DFT results

IrCo3Si4 (R3), neutral Si vacancy (next to 6 Co, 1 Ir and 6 Si), 32-atom cell, from the pure elements by DFT (PBEsol) → formation energy 2.6 eV
(110)-oriented Heusler AlRu₂Nb surface, 8.7 Å film by DFT (PBEsol) → density of states within about 0.2 eV of the Fermi level 0.593 states/eV per atom
AlB₅O (C2/m) by r2SCAN meta-GGA → formation energy -0.6 eV/atom
AlGaN₂ (R3m), point defect Mg_Al, 1 in 7 by DFT (PBEsol) → lattice constant a 3.155 Å, lattice constant c 15.44 Å, mean distance from the doped site to its 4 nearest neighbours 2.052 Å, change in volume per atom 1.578 %
CrMoW₂N₄ (P3̄m1) by WC (remark: doubtful) → density of states within about 0.4 eV of the Fermi level 0.483 states/eV per atom
(112̄0)-oriented HfSiC₂ surface (R3m), 9.9 Å film by DFT (PBE) → ionization energy 3.7 eV
(100)-oriented Co₂GeSi surface (P2₁), 9.1 Å film by DFT (PBEsol) (remark: doubtful: it includes the strain energy of another functional's geometry) → surface energy 1.8 J/m2
PtNi, (110) surface slab, about 12 Å thick ({100} on the underlying cubic axes), with Si for the outermost Pt by DFT (PBEsol) → net magnetic moment 0.2 μB/atom
BiLiCl₄ (C2/m), two-dimensional crystal, 2 layers by r2SCAN+D3(BJ) → electron affinity 4.5 eV
HfZrTaN3 (C2) by SevenNet-0 (machine-learned potential) → volume 12 Å³/atom
mohite (SnCu₂S₃), (010)-oriented surface, 17.5 Å film by PW91 → ionization energy 4.8 eV; vs measured: SnCu2S3 (Cc): ionisation energy 5.18 eV (powder, photoemission yield spectroscopy)
Ge3C, (11-20) film, about 7 Å thick, with Sn for the outermost Ge by HSE06+D3(BJ) (remark: doubtful: the step to a band edge, which was taken from another method's bands, may not hold here) → calculated band gap 0.3 eV
HfSi7C8 (Pm), neutral Si vacancy (site 2 of 7), 32-atom cell, from the pure elements by rVV10 (remark: doubtful: it includes the strain energy of another functional's geometry) → formation energy 4.8 eV
Bi₂O₂BrCl (Imma), point defect Cd_Bi (site 2 of 2), 1 in 8 by PBE+D3(BJ) → lattice constant a 5.494 Å, lattice constant b 5.506 Å, lattice constant c 15.68 Å, mean distance from the doped site to its 4 nearest neighbours 2.397 Å, change in volume per atom -0.549 %
(112̄0)-oriented Al₂CS surface (R3m), 5.1 Å film by DFT-LDA → surface energy 1.1 J/m2
SiO2 (I-4), (110) surface, 6.3 Å film by DFT (PBE) → ionization energy 8.1 eV; vs measured: SiO2 (amorphous): ionisation energy 9.4 eV